First-principles data

When orthorhombic PtGe is calculated with SevenNet-0 (machine-learned potential), the ΔHf is -0.49 eV per atom. Experiment gives it a formation enthalpy of -90.79 kJ/mol (direct synthesis calorimetry).
We ran GGA-PBE on the (101̄0) surface plane of barium strontium oxide (BaSr₂O₃) in P3̄m1, no. 164 (film thickness 6.4 Å) (remark: doubtful: it includes the strain energy of another functional's geometry) and found that its γ_surf is 1.25 J/m².
We ran GGA-PBEsol on a neutral Al vacancy defect in AlMoB MAB phase (30-atom simulation cell, with respect to the elemental phases) and found that its ΔEf is 1.52 eV.
When the Co-Al compound CoAl in C2/m, no. 12 is calculated with GGA-PBE, the magnetic moment per atom is 0.27 μ_B/atom.
When Fe substituting for Mn in rhodochrosite (MnCO3) in R-3c (1 in 8) is calculated with GGA-PBE, the calculated largest gap near EF is 1.176 eV and the calculated E_gap (HOMO-LUMO) is 0.000 eV.
We ran vdW-DF-cx on Hf₄S₂Se₃Te₃ in P3m1, no. 156 and found that its density of states within about 0.4 eV of the Fermi energy is 0.194 states/eV per atom.
When PtNi3 in C2/m is calculated with LDA, the magnetic moment per atom is 0.58 μ_B/atom. In experiments on Ni0.75Pt0.25 (alloy), the saturation moment per atom is 0.44 μB.
When Bi₂Se₂IBr in Pmn2₁, no. 31 is calculated with r²SCAN, the electron effective mass m* is 0.35 m0.
We ran GGA-PBE on the (11-20) surface of LaYO3 in P3m1 (5.7 Å film) and found that its electron affinity (EA) is 1.24 eV.
When scandium aluminum gallium nitride (Sc₂AlGaN₄) in Cm, no. 8 is calculated with PET-MAD-S 1.6 (machine-learned potential), the transverse wave speed cT in a polycrystalline solid is 5.365 km s⁻¹ and the θD from elastic constants is 816.7 K.
When the (010) surface of B33 ZrNi in Cmcm (9.9 Å film) is calculated with GGA-PBEsol, the work function Φ is 3.63 eV.
We ran GGA-PBEsol on a neutral Al vacancy defect (site 2 of 2) in Al₂GaB₂As₅ in Imm2, no. 44 (calculated in a cell of 50 atoms) (remark: doubtful) and found that its net μ_spin per cell is 0.215 Bohr magnetons and its highest spin magnetic moment among all atomic sites is 0.027 Bohr magnetons.
When the Co-Pd compound CoPd in P6̄m2, no. 187 is calculated with GGA-PBE, the magnetic moment per atom is 1.13 μ_B/atom. In experiments on CoPd (Fm-3m), the saturation moment per atom is 1.16 μB (extrapolated to 0 K and infinite field, magnetic induction).
We ran GGA-PBEsol on TiSiO₄ in Cmmm, no. 65 and found that its calculated minimum direct band gap is 1.046 eV.
We ran PBE+D3(BJ) on a Cd-on-In substitution (site 2 of 2) in ordered In₀.₂₅Ga₀.₇₅Se in P3m1, no. 156 (substituted fraction x = 1/6) and found that its lattice parameter a is 3.845 Å, its unit-cell edge length c is 31.69 Å, its average of the 4 shortest interatomic distances from the doping site is 2.607 Å and its atomic volume change ΔΩ/Ω0 is -1.011 %.
When NbInP₂Br₂ in Pm, no. 6 is calculated with PBE+D3(BJ), the cell volume per atom is 24.7 Å³ per atom.